First-principles data

Formula; Space group; System; Theory; Result; measured
Y3CuO; Cmcm; -; DFT-r2SCAN; "unit-cell parameter a 3.599 angstrom; unit-cell edge length b 12.06 angstrom; unit cell dimension c 9.391 angstrom"; -
AuSn2Bi; #160; -; DFT-r2SCAN; "unit-cell parameter a 4.290 angstrom; unit cell dimension c 20.62 angstrom; density 9.752 g/cm3; ⟨d_NN⟩ 2.920 angstrom; shortest interatomic distance d_min 2.825 angstrom"; -
TaNbFe2B2; #38; substitutional cobalt impurity at the iron site (CoFe) (next to 1 B, 4 Fe, 1 Nb and 4 Ta), substitution level 1/10; DFT-r2SCAN; "unit-cell parameter a 3.074 angstrom; unit-cell edge length b 3.221 angstrom; unit cell dimension c 13.91 angstrom; mean distance between the dopant and its 10 nearest neighbours 2.619 angstrom; atomic volume change ΔΩ/Ω_0 -0.139 %"; -
K2NiF4-type Ca2SiO4; -; substitutional tungsten impurity at the calcium site (WCa), substitution level 1/10; DFT-r2SCAN; "unit-cell parameter a 3.541 angstrom; unit cell dimension c 11.78 angstrom; mean distance between the dopant and its 9 nearest neighbours 2.510 angstrom; atomic volume change ΔΩ/Ω_0 -0.259 %"; -
GeS2; #43; -; DFT-HSE06; "unit-cell parameter a 10.96 angstrom; unit-cell edge length b 22.80 angstrom; unit cell dimension c 8.318 angstrom"; a = 11.66, b = 22.34, c = 6.86 Å (diffraction, on the paper's own axes)
AgC2O2; #14; substitutional phosphorus impurity at the carbon site (PC) (site 2 of 2), P doping level: 6.25%; DFT-PBEsol; "unit-cell parameter a 3.430 angstrom; unit-cell edge length b 8.091 angstrom; unit cell dimension c 9.819 angstrom; mean shortest interatomic distance from the doping site 1.557 angstrom; atomic volume change ΔΩ/Ω_0 3.178 %"; -
zinc-blende GaN; -; substitutional boron impurity at the gallium site (BGa), substitution level 1/16; DFT-r2SCAN; "unit-cell parameter a 4.442 angstrom; mean distance between the dopant and its 4 nearest neighbours 1.654 angstrom; atomic volume change ΔΩ/Ω_0 -3.648 %"; -
Ti8N3O; #12; -; DFT-r2SCAN; "unit-cell parameter a 9.539 angstrom; unit-cell edge length b 5.966 angstrom; unit cell dimension c 7.025 angstrom"; -
LaRh4Ge2; P42/mnm; -; DFT-r2SCAN; "unit-cell parameter a 7.793 angstrom; unit cell dimension c 3.873 angstrom"; -
cubic SrNiO3; -; substitutional cobalt impurity at the nickel site (CoNi), substitution level 1/8; DFT-r2SCAN; "unit-cell parameter a 3.798 angstrom; mean distance between the dopant and its 6 nearest neighbours 1.899 angstrom; atomic volume change ΔΩ/Ω_0 -0.260 %"; -
La4YAu5; #123; -; DFT-r2SCAN; "unit-cell parameter a 3.724 angstrom; unit cell dimension c 18.77 angstrom; density 10.39 g/cm3; ⟨d_NN⟩ 3.207 angstrom; shortest interatomic distance d_min 3.099 angstrom"; -
InBiO4; Cmmm; Cl substituting for O (next to 2 Bi and 1 In), 1 in 16; DFT-r2SCAN; "unit-cell parameter a 6.781 angstrom; unit-cell edge length b 7.304 angstrom; unit cell dimension c 3.420 angstrom; mean distance between the dopant and its 3 nearest neighbours 2.583 angstrom; atomic volume change ΔΩ/Ω_0 5.581 %"; -
Hg3P2Cl2; #2; -; HSE06+D3; "unit-cell parameter a 4.331 angstrom; unit-cell edge length b 5.776 angstrom; unit cell dimension c 8.278 angstrom; density 6.294 g/cm3; ⟨d_NN⟩ 2.354 angstrom; mean interatomic distance between phosphorus and its 3 nearest neighbouring atoms 2.352 angstrom"; -
HfZrTi2Si8; #25; substitutional lutetium impurity at the zirconium site (LuZr), substitution level 1/4; DFT-r2SCAN; "unit-cell parameter a 3.604 angstrom; unit-cell edge length b 3.614 angstrom; unit cell dimension c 14.17 angstrom; mean distance between the dopant and its 10 nearest neighbours 2.817 angstrom; atomic volume change ΔΩ/Ω_0 0.505 %"; -
Pt3Si; C2/m; Pb substituting for Si, 1 in 8; DFT-r2SCAN; "unit-cell parameter a 7.839 angstrom; unit-cell edge length b 7.844 angstrom; unit cell dimension c 5.451 angstrom; mean distance between the dopant and its 6 nearest neighbours 2.691 angstrom; atomic volume change ΔΩ/Ω_0 2.249 %"; -
WAl5; #182; substitutional lutetium impurity at the tungsten site (LuW), substitution level 1/8; DFT-r2SCAN; "unit-cell parameter a 4.899 angstrom; unit cell dimension c 8.906 angstrom; mean distance between the dopant and its 12 nearest neighbours 2.861 angstrom; atomic volume change ΔΩ/Ω_0 2.072 %"; -